DFT results

At the DFT-PBE level, AuCu3-type In3Y shows a lowest optical phonon at the zone centre (negative if imaginary) of 90.15 cm⁻¹.
According to DFT-PBEsol, cubic Ag3Fe in Pm-3m (remark: not the ground state) has a formation energy of 0.4 eV/atom.
According to DFT-PBEsol, layered NbLiO2 (-0.75% biaxial strain in the (0001) plane) has a lowest optical phonon at the zone centre (negative if imaginary) of 72.24 cm⁻¹, a mean lattice thermal conductivity at 300 K of 26.47 W/(m K), a lattice thermal conductivity across the c axis at 300 K of 36.99 W/(m K), a lattice thermal conductivity along the c axis at 300 K of 5.416 W/(m K) and a mean lattice thermal conductivity at 300 K with a single isotope of each element of 26.95 W/(m K).
At the HSE06@PBE level, wurtzite BeO in P63mc (at 3 GPa) shows a computed band gap of 9.7 eV. As measured, BeO (wurtzite, P63mc) at ambient pressure has a band gap of 10.5 eV (approximate value).
According to DFT-PBEsol, B2 RuGa has an electron-phonon coupling constant λ of 0.568 and an electrons' mean free path at 300 K of 5.584 nm.
At the DFT-PBEsol level, calcite-type ScBO3 (remark: without LO-TO splitting) shows a highest zone-center phonon of 1216 cm-1.
According to WC, zinc blende ZnTe (at 1 GPa) has an electron effective mass of 0.09 m_e. As measured, ZnTe (cubic (Td), F-43m) at ambient pressure has an electron mass of 0.12 m_e (single crystal).
At the DFT-PBEsol level, rhombohedral YNaS2 in R-3m (at 2 GPa) shows a lattice constant a of 3.897 Å, a lattice constant c of 19.37 Å, a density of 3.442 g/cm³, a mean distance to the nearest neighbour of 2.737 Å, a shortest distance from Y to its first shell of neighbours of 2.704 Å and a longest distance from Y to its first shell of neighbours of 2.704 Å. Experiment gives YNaS2 (R-3m) at ambient pressure a = 3.968, c = 19.89 Å (powder, diffraction).
At the DFT-PBE level, 1T-PdTe2 shows a density of states within about 0.2 eV of the Fermi level of 0.500 states/eV per atom and a mean Fermi velocity of 6.216 10⁵ m/s.
According to DFT-PBEsol, LiAlTe2 in I-42d has a volume of 30 Å³/atom.
At the LAK level, tetragonal Al3Ru2 in I4/mmm shows a formation energy of -0.8 eV/atom.
According to DFT-PBEsol, trigonal ordered In0.5Ga0.5N in P3m1 has an elastic constant C13 of 93.63 GPa, an elastic constant C33 of 309.4 GPa, an elastic constant C44 of 59.84 GPa, a Poisson's ratio (Hill average) of 0.301, a Vickers hardness (empirical estimate) of 10.77 GPa and a longitudinal speed of sound in a polycrystal of 6.154 km/s.
At the DFT (LDA) level, bcc Ba shows a density of states within about 0.2 eV of the Fermi level of 0.988 states/eV per atom, a mean Fermi velocity of 4.487 10⁵ m/s, a Drude plasma energy (mean over directions) of 3.571 eV and a resistivity times mean free path, ρλ (mean over directions) of 19.99 10⁻¹⁶ Ω m².
At the PET-OMat-S (machine-learned potential) level, B1 TiC shows a volume of 10 Å³/atom. In the lab, TiC (Fm-3m) shows a volume of 10.13 Å³/atom (diffraction).
At the DFT-PBEsol level, AlBN2 in P-4m2 (remark: doubtful) shows a hole mass (harmonic mean over directions) of 0.706 m_e.
According to DFT-PBEsol, β-HgS in F-43m (remark: without LO-TO splitting) has a highest zone-center phonon of 171 cm-1. Measurements on HgS (F-43m) find a highest zone-centre phonon of 177 cm⁻¹ (film, optical spectra).